Simulation summary

- wurtzite ZnS [P63mc], +3.6% shear strain between [1-100] and [11-20]: r2SCAN+D3(BJ) directionally averaged hole effective mass (harmonic mean) 0.508 m₀, E(ε) − E(0) 2.732 meV/atom, shear stress τ 1.267 GPa [measured: unstrained ZnS (P63mc): hole mass = 0.49 m_e (in the basal plane, top)]
- Pb2Hf2ZrO8 [C2/m]: DFT-PBEsol directionally averaged hole effective mass (harmonic mean) 0.753 m₀
- H₂InCl₅ [P1, triclinic]: r2SCAN+D3(BJ) directionally averaged hole effective mass (harmonic mean) 1.816 m₀
- C₂N₄O₄Se₃ [C2/c, monoclinic]: r2SCAN+D3(BJ)-ATM directionally averaged hole effective mass (harmonic mean) 3.735 m₀